First-principles data

Formula & Symmetry & System & experimental value & Method & Remark & Result \\
\hline
MoP & P-6m2 & - & volume = 14.35 Å³/atom (diffraction) & DFT-PBEsol & - & volume 14.1 Å³/atom \\
Bi2Se3 & R-3c, rhombohedral & lattice parameters set to Bi2S3 values & unstrained Bi2Se3 (rhombohedral alpha, R-3m): highest zone-centre phonon = 172 cm⁻¹ (single crystal, Raman spectroscopy) & r2SCAN+D4 & without LO-TO splitting & highest zone-center phonon 212 cm-1 \\
cubic OZr & - & - & volume = 12.33 Å³/atom (diffraction) & DFT (LDA) & - & volume 11.4 Å³/atom \\
Al3CaFe2 & P4/mmm, tetragonal & lattice parameters set to CaRu2Al3 values & - & HISS & - & magnetic moment 0.87 μB/atom \\
HfZrIr4Ga2 & Cmmm & - & - & DFT-PBEsol & - & volume 15.5 Å³/atom \\
Al3NbRhRu3 & Amm2, orthorhombic & - & - & MACE-MPA-0 (machine-learned potential) & - & bulk modulus 230 GPa \\
In2Rh2Sn & P-3m1, trigonal & - & - & PET-MAD-S 1.6 (machine-learned potential) & - & lowest optical phonon at the zone centre (negative if imaginary) 106.7 cm⁻¹ \\
Ti4FeS4 & I4/m & - & - & DFT-PBEsol & - & formation energy -1.35 eV/atom \\
CMo2Zr & Cmmm, orthorhombic & lattice parameters set to ZrTa2C values & - & DFT (LDA) & - & density of states within about 0.2 eV of the Fermi level 0.977 states/eV per atom; mean Fermi velocity 3.034 10⁵ m/s \\
Ca2O7V2 & P-1, triclinic & (001) biaxial strain, ε = +2% & - & DFT-PBEsol & - & static dielectric constant 17.9 \\
Ga2PZr6 & P-62m, hexagonal & - & - & rMS-RPBEl & - & density of states within about 0.2 eV of the Fermi level 0.888 states/eV per atom \\
LaS2Sc & P4/mmm, tetragonal & - & - & SOGGA11 & - & density of states within about 0.2 eV of the Fermi level 0.600 states/eV per atom; mean Fermi velocity 6.029 10⁵ m/s \\
Ca2CdCsO4Rb & Cm, monoclinic & - & - & r2SCAN+D4 & doubtful & hole mass (harmonic mean over directions) 2.539 m_e \\
Al2MoPt & P4/mmm, tetragonal & - & - & HSEsol+SOC & - & lowest optical phonon at the zone centre (negative if imaginary) 103.0 cm⁻¹ \\
wurtzite-derived MoN4Zn3 & - & (001) biaxial strain, ε = -2% & - & PET-OMat-S (machine-learned potential) & - & energy relative to the unstrained cell 8.265 meV/atom; mean in-plane stress, positive in tension -5.354 GPa \\
AuPd2Zr & Fmmm, orthorhombic & - & - & GAM & - & density of states within about 0.4 eV of the Fermi level 0.391 states/eV per atom \\